First-principles data

Within r²SCAN, the (10-17) face of Ti<sub>5</sub>CN<sub>4</sub> (space group R-3m) is found to have a surface energy σ of 1.95 J m-2. CdZn<sub>2</sub>Sn<sub>3</sub>N<sub>6</sub> (space group Pna2<sub>1</sub>) was studied in the study of doping limits (r2SCAN+rVV10, against HSE06's band edges), where its upper limit of the Fermi level under n-type doping, measured down from the CBM equals -1.45 eV and its p-type doping limit relative to the valence band maximum equals 1.39 eV. The (21-30) surface of NaLiTlMgSbSe4 (space group P63mc) was studied in r2SCAN+rVV10, where its ionization potential equals 4.79 eV. Yb<sub>2</sub>C (space group P-3m1) was studied in r²SCAN, where its modulus of elasticity in shear equals 15 GPa and its modulus of elasticity in tension equals 39 GPa. Within r2SCAN+U, Ca<sub>4</sub>Ni<sub>3</sub>V(P<sub>2</sub>O<sub>7</sub>)<sub>4</sub> (space group P1) is found to have a decomposition energy (negative if stable) of 11 meV per atom. The (01-12) face of Ra<sub>2</sub>S (space group P-3m1) was studied in r2SCAN+D4, where its work function equals 2.16 eV. Within r2SCAN+U, Ba15BiCu8W8O48 (space group P1) is found to have a DOS at the Fermi level of 0.084 per eV per atom. Within r²SCAN, the (3-2-11) face of La<sub>3</sub>Ga<sub>5</sub>SiO<sub>14</sub> (LGS) (space group P3) is found to have a surface energy σ of 1.18 J m-2. Within r2SCAN+rVV10, Bi<sub>2</sub>Ti<sub>3</sub>O<sub>9</sub> (space group Ima2) is found to have a ρ<sub>calc</sub> of 6.68 g/cm3 and an atomisation energy per atom of 5.90 eV atom⁻¹. In experiments on Fe3Al2Si3 (P-1), the shear modulus is 102 GPa (polycrystal, 98% dense, ultrasonic sound velocities) and the Young's modulus is 249 GPa (polycrystal, 98% dense, ultrasonic sound velocities). Within r²SCAN, Fe3Al2Si3 (space group P-1) is found to have a modulus of elasticity in shear of 132 GPa and a modulus of elasticity in tension of 321 GPa. Within r²SCAN, KFe<sub>10</sub>Ge<sub>4</sub>As (space group P4/m) is found to have a magnetic moment per atom of 1.63 μB/atom. Within r²SCAN, the (110) surface of SrLa3Cr2Ru2O12 (space group P1) is found to have a surface energy σ of 1.46 J m-2. The (0 0 1) face of Ti<sub>7</sub>Rh<sub>10</sub>Ga<sub>3</sub> (space group Cm) was studied in RPBE (remark: on the first side of (001), nearest to Ti, at a higher saddle than the lowest, with the bond at 0.91 Å), where its RPBE transition-state energy for H<sub>2</sub> dissociation equals 0.15 eV. Within r²SCAN, LaPtN (space group P4<sub>2</sub>/mmc) is found to have a magnetic moment per atom of 0.00 μB/atom. Within r²SCAN, Co<sub>2</sub>TaAl (space group P6<sub>3</sub>/mmc) is found to have an rms Fermi velocity of 1.87 10⁵ m/s, a Drude plasma frequency for E ∥ a of 0.77 eV, a plasma frequency along the b axis of 0.77 eV and a Drude plasma frequency for E ∥ c of 0.79 eV. The (0001) face of Sr<sub>2</sub>IrBe (space group R3m) was studied in r²SCAN, where its surface energy σ equals 0.30 J m-2. The (2 2 1) face of A15 Mo<sub>3</sub>Ga was studied in r²SCAN, where its work function equals 4.17 eV. The (02-21) face of Y<sub>6</sub>Pt<sub>7</sub>Ag (space group R-3) was studied in r²SCAN, where its surface energy σ equals 1.25 J m-2. V<sub>17</sub>Si<sub>40</sub> (space group C2) was studied in r²SCAN, where its calculated band gap equals 0.00 eV. RbLiSe (space group P4/nmm) (carriers: holes) was studied in HSE06, where its smallest HSE06-calculated vertical energy distance from the hole band to the next band near the VB edge equals 0.15 eV. Ba<sub>8</sub>O(O<sub>2</sub>)<sub>7</sub> (space group I4mm) was studied in HSEsol, where its calculated band gap equals 3.61 eV. Within HSE06, Pb<sub>2</sub>Y<sub>2</sub>O<sub>7</sub> (space group Fd-3m) is found to have a calculated smallest direct gap of 2.32 eV. A neutral N monovacancy in Zr<sub>2</sub>Re<sub>7</sub>N<sub>14</sub> (space group Cmcm) was studied in r²SCAN, where its change in net magnetic moment per vacancy equals 0.92 Bohr magnetons. Within r2SCAN+rVV10, Pb<sub>7</sub>BiTe<sub>8</sub> (space group Fm-3m) (spin polarization neglected) is found to have a V/N of 34.1 A^3/atom. Within r2SCAN+U, Sr<sub>2</sub>NiIrO<sub>6</sub> (space group Pmn2<sub>1</sub>) is found to have a ρ<sub>calc</sub> of 7.08 g/cm3 and a decomposition energy (negative if stable) of 30 meV per atom. Within r²SCAN, the (100) tetragonal BiAl2S4 surface (space group P4/nnc) is found to have a surface energy σ of 0.28 J m-2. Within r²SCAN, Na<sub>2</sub>Ba<sub>2</sub>(O<sub>2</sub>)<sub>3</sub> (space group P2<sub>1</sub>/c) is found to have a modulus of elasticity in shear of 29 GPa and a modulus of elasticity in tension of 76 GPa. In<sub>2</sub>Cr<sub>2</sub>Ti<sub>7</sub>N<sub>8</sub> (space group P-3m1) was studied in r²SCAN, where its highest magnetic moment on any atom equals 2.27 Bohr magnetons, its saturation magnetisation μ_0M_s equals 0.00 T, its absolute DOS spin polarization at E<sub>F</sub> equals 0.00 % and its energy change from FM to the most stable non-FM ordering equals -49 meV per magnetic atom. Ni(BF<sub>4</sub>)F (space group P4/n) was studied in r2SCAN+U+rVV10, where its ρ<sub>calc</sub> equals 3.69 g/cm3 and its decomposition energy (negative if stable) equals -16 meV per atom. AcPaC<sub>2</sub> (space group R-3m) was studied in r2SCAN+rVV10, where its modulus of elasticity in shear equals 48 GPa and its modulus of elasticity in tension equals 127 GPa. SrTa<sub>4</sub>O<sub>11</sub> (space group P6<sub>3</sub>22) was studied in a learned potential, harmonic, on a structure that the potential relaxed and DFT didn't, where its frequency of the softest zone-centre optic mode with a machine-learning interatomic potential (negative when imaginary) equals 63 cm⁻¹, its highest zone-centre mode wavenumber from an ML force field neglecting LO/TO splitting equals 919 cm⁻¹, its phonon ω<sub>min</sub> over cell-doubling q (ML potential, < 0 if imaginary) equals 27 cm⁻¹, its largest imaginary phonon frequency from a machine-learning potential (given as negative, 0 if none) equals 0 cm⁻¹, its upper limit of the phonon spectrum predicted by an ML potential equals 928 cm⁻¹ and its average phonon frequency from a machine-learning interatomic potential equals 376 cm⁻¹. A neutral Cu vacancy in NaCuS2 (space group C2/m) was studied in r²SCAN, where its change in net magnetic moment per vacancy equals 0.00 Bohr magnetons.